r²SCAN+D4 run on BN (space group F-43m) finished: incompressibility = 397 GPa; vs lab value: bulk modulus 400 GPa (zinc blende, 300 K, adiabatic, derived from elastic constants)
PBEsol run on TiMo2AlCo8 (space group P3m1) finished: volume = 11.7 Å^3/atom
SevenNet-0 (machine-learned potential) run on Sr₂TiCrO₆ (space group P4/mmm, no. 123) finished: volume = 12.0 Å^3/atom
PET-OMat-S (machine-learned potential) run on AgBi2 (space group Cmcm) finished: lowest ω_opt(Γ) (< 0 if imaginary) = 34.45 cm-1
HSE06 run on Nb2WVO8 (space group C2/m) (remark: not the ground state) finished: calculated electronic band gap = 0.00 eV
PBE run on Y₂C₂IBr, two-dimensional structure, uniaxially strained in-plane by +1.5%, normal to a shortest lattice vector finished: in-plane lateral strain = -0.121 %
PBEsol run on Ta₃WC₄ (space group P1̄, no. 2), C2/m-type order, 42% pairs of dissimilar atoms finished: near-Fermi-level density of states (DOS, window half-width ≈ 0.4 eV) = 0.322 states/eV per atom
r²SCAN run on vaterite CaCO₃ (Ama2 model) finished: ΔHf = -2.41 eV per atom; vs lab value: CaCO3 (calcite, R-3c): formation enthalpy -1206 kJ/mol (298 K)
LDA run on Ge₂N₂O (space group Cmc2₁, no. 36) (remark: doubtful: it includes the strain energy of another functional's geometry) finished: ΔHf = -0.79 eV per atom
LDA run on Cs2AgYF6 (space group Fm-3m), on the lattice of Cs2NaYF6 finished: average nearest-neighbour interatomic distance = 2.324 angstrom, avg. NN distance at the Ag site (6 neighbors) = 2.285 angstrom
vdW-DF-cx run on GaSBr, two-dimensional structure, +1% equibiaxial in-plane strain (remark: without LO-TO splitting) finished: highest optical phonon frequency at Γ = 335 cm-1
LAK run on NiFe (space group P6̄m2, no. 187) finished: near-Fermi-level density of states (DOS, window half-width ≈ 0.2 eV) = 0.936 states/eV per atom, Fermi-surface average of vF = 3.196 10⁵ m/s, spin polarisation in the vicinity of the Fermi level = -73.91 %, largest on-site spin moment = 2.949 μB; vs lab value: NiFe (alloy, Fm-3m): ordered moment 2.6 μB (for Fe, neutron diffuse scattering)